Simulation summary

Measurements on unstrained CsI3Sn (Pnma) find a volume of 43.59 Å³/atom (300 K, diffraction). We ran PBE on α-CsI$_{3}$Sn (-0.8% biaxial strain in the (111) plane) and found that its V/N is 49.8 A^3/atom.
We ran PET-MAD-S 1.6 (machine-learned potential) on GeSiSn$_{2}$ in Pmm2 and found that its V/N is 28.0 A^3/atom.
Experimentally, unstrained AlAs (F-43m) has a volume of 22.67 Å³/atom (diffraction). When wurtzite AlAs in P6$_{3}$mc (+2.4% biaxial strain in the (10-10) plane) is calculated with GFN1-xTB (tight binding), the V/N is 22.3 A^3/atom.
We ran vdW-DF-C09 on MgSSeZn in P3m1 (+0.8% uniaxial strain along [0001]) and found that its V/N is 22.7 A^3/atom.
When Ge3Si3N8 in Pm (-3% biaxial strain in the (001) plane) is calculated with PBE, the V/N is 11.3 A^3/atom.
We ran MACE-MPA-0 (machine-learned potential) on Fe$_{5}$Pt$_{2}$Ru in Cmmm and found that its V/N is 13.3 A^3/atom.
We ran PBEsol on MgSe$_{2}$Zn in P3m1 and found that its V/N is 24.3 A^3/atom.
When unstrained Co (P63/mmc) is measured, the volume is 11.07 Å³/atom (diffraction). When hcp Co in P6$_{3}$/mmc (+1.6% biaxial strain in the (0001) plane) is calculated with PBE, the V/N is 11.1 A^3/atom.